compound  symmetry  system  method  result  measured
tetragonal CoCuAl2  P4/mmm  -  PBE  a 2.893 Å; c 5.974 Å; theoretical density 5.860 g/cm3; mean nearest-neighbor separation 2.505 Å; minimum first-shell coordination distance d_min of Co 2.476 Å; longest Co–X distance (X = first-shell neighbor) 2.476 Å  -
c-BP  -  -  PBE  total energy per atom referenced to the wurtzite (B4) structure -11.17 meV/atom  -
orthorhombic Fe4Ni  Fmmm  under biaxial strain of +2% in the (001) plane  PET-OMat-S (machine-learned potential)  V/N 12 Å3/atom  -
Co5Pd3  P-6m2  +1% uniaxial strain along [0001]  PBE  average Poisson strain -0.257 %  -
tetragonal RbLaIrO4  I4mm  under biaxial strain of +2% in the (100) plane  r2SCAN  density of states N(E) averaged over approximately E_F ± 0.2 eV 0.365 states/eV per atom  -
monoclinic MgZn5O6  Cm  +1.2% strain applied along the [001] axis  PBE  m_e* 0.18 m_0  -
monoclinic Ni3Sn2Bi2  Cm  +2% strain applied along the [100] axis  SevenNet-0 (machine-learned potential)  V/N 20 Å3/atom  -
orthorhombic tridymite (SiO2)  C2221  -  MACE-MPA-0 (machine-learned potential)  V/N 16 Å3/atom  volume 15.08 Å³/atom (diffraction)